Computed values

1. intermetallic Pt4Cu in R-3m: r2SCAN states at Fermi level with spin-orbit coupling 1.08 per eV per atom, cohesive energy with spin-orbit coupling 4.96 eV/atom
2. Ba2PuO2(PO4)2 in C2/m: r2SCAN+U site moments (Pu) 1.65 μB
3. MgSb3 in Pmm2: r2SCAN+rVV10 mean Bader basin volume (Mg) 7.8 Å³, mean Bader basin volume (Sb) 34.9 Å³
4. CaBiRuO6 in P-31c: r2SCAN mean Bader charge (Ca) 1.67 e, mean Bader charge (Bi) 2.53 e, mean Bader charge (Ru) 2.16 e, mean Bader charge (O) -1.06 e
5. intermetallic In6GaBi2 in Amm2: r2SCAN+rVV10 plasma frequency 5.34 eV, rms Fermi velocity 8.34 ×10⁵ m/s, resistivity times mean free path 15.4 ×10⁻¹⁶ Ω m², lowest plasma frequency 5.19 eV, highest plasma frequency 5.47 eV, resistivity times mean free path along best axis 15.1 ×10⁻¹⁶ Ω m²
6. intermetallic V6Ga2Al in P-1: r2SCAN elastic constant (C45) 16.6 GPa, elastic constant (C46) 23.2 GPa, elastic constant (C56) 5.6 GPa
7. Nd4Ni7In8 in Cmmm: r2SCAN energy of formation -0.45 eV per atom
8. Cs2CuP (cesium copper phosphide) in Cmcm: r2SCAN+rVV10 electron density of states mass 0.69 m_e, effective density of conduction states at 300 K 1.4e+19 per cm³, distance to the next conduction band 0.76 eV, hole mass 1.4 m_e, hole density of states mass 1.7 m_e, effective density of valence states at 300 K 5.3e+19 per cm³
9. KEr2CuSe4 (potassium erbium copper selenide) in Cmcm: r2SCAN volume 25.0 Å³ per atom [measured: volume 24.69 Å³/atom (diffraction)]
10. Na3Y3PdO8 (sodium yttrium palladium oxide) in R-3m: r2SCAN electrons per atom (filled shells, Y 4d) 1.2, band centre from the valence band top (filled shells, Y 4d) -2.45 eV, electrons per atom (filled shells, Pd 4d) 8.0, band centre from the valence band top (filled shells, Pd 4d) -3.21 eV, electrons per atom (filled shells, O 2p) 5.0, band centre from the valence band top (filled shells, O 2p) -1.88 eV
11. Hf2PtGe2 (hafnium platinum germanide) in C2/m: r2SCAN mean Bader charge (Hf) 1.57 e, mean Bader charge (Pt) -1.62 e, mean Bader charge (Ge) -0.76 e
12. Na3AgSn2O6 (sodium silver tin oxide) in C2/m: r2SCAN hole mass (along b) 5.7 m_e, hole mass (at 15° from [101]) 8.7 m_e, hole mass (at 14° from [10−1]) 25 m_e